Computed values

compound; space group; experiment; method; computed Eg (direct) [eV]
tetragonal ScNbO4 (scandium niobate); I41/amd; ScNbO4 (monoclinic wolframite-type, P2/c): band gap = 4.8 eV (powder, UV-vis diffuse reflectance); HSE06; 5.175
rhombohedral InBP2; R3m; -; HSE12s; 0.850